In the lab, ThSi (Pnma) shows a formation enthalpy of -126 kJ/mol (298 K). GGA-PBEsol gives ThSi (space group Pnma) a formation enthalpy of -0.72 eV per atom.
GGA-PBE predicts that LuFe<sub>2</sub>O<sub>4</sub> (space group R-3m) has a formation enthalpy of -1.99 eV per atom.
optB88-vdW gives BaLa<sub>2</sub>In<sub>2</sub>S<sub>7</sub> (space group Pbam) a formation enthalpy of -1.70 eV per atom.
HSE06+D3 gives EuMg<sub>2</sub>Sb<sub>2</sub> (space group P-3m1) a formation enthalpy of -0.90 eV per atom.
r2SCAN+rVV10, corrected for spin-orbit coupling gives RhSn<sub>2</sub> (space group I4/mcm) a formation enthalpy of -0.40 eV per atom.
rVV10 predicts that KPb<sub>2</sub>Cl<sub>5</sub> (space group P2<sub>1</sub>/c) has a formation enthalpy of -1.60 eV per atom.
In the lab, TmPt3 (Pm-3m) shows a formation enthalpy of -364.4 kJ/mol (powder, direct synthesis calorimetry). r2SCAN+D4 predicts that AuCu3-type TmPt<sub>3</sub> has a formation enthalpy of -1.17 eV per atom.
Experimentally, AgGaSe2 (I-42d) has a formation enthalpy of -239.4 kJ/mol (298 K, EMF). HSE06+D3 predicts that chalcopyrite AgGaSe<sub>2</sub> (space group I-42d) has a formation enthalpy of -0.53 eV per atom.
LDA gives Bi2Mo3O12 (space group P21/c) a formation enthalpy of -2.06 eV per atom.
SCAN predicts that Ti<sub>3</sub>SiC<sub>2</sub> (space group P6<sub>3</sub>/mmc) has a formation enthalpy of -0.93 eV per atom.
Experimentally, CdSiAs2 (I-42d) has a formation enthalpy of -74.5 kJ/mol, or -0.193 eV/atom. GGA-PBE predicts that chalcopyrite CdSiAs<sub>2</sub> has a formation enthalpy of -0.13 eV per atom.
GGA-PBE gives CuAl2-type FeGe<sub>2</sub> a formation enthalpy of -0.06 eV per atom.
LDA predicts that BaV2O5(SeO3) (space group Pnma) has a formation enthalpy of -2.42 eV per atom.
Experiment gives Fe4N (Pm-3m) a formation enthalpy of -2.55 kcal/mol (298 K). GGA-PBE predicts that roaldite (Fe<sub>4</sub>N) has a formation enthalpy of -0.03 eV per atom.
As measured, CaCl2 (Pnnm) has a formation enthalpy of -795 kJ/mol (hydrophilite, 298 K). HSE gives orthorhombic CaCl2 (space group Pnnm) a formation enthalpy of -2.57 eV per atom.
Measurements on ZnBr2 (I41/acd) find a formation enthalpy of -77 kcal/mol (298 K). vdW-DF3-opt2 gives ZnBr<sub>2</sub> (space group I4<sub>1</sub>/acd) a formation enthalpy of -0.87 eV per atom.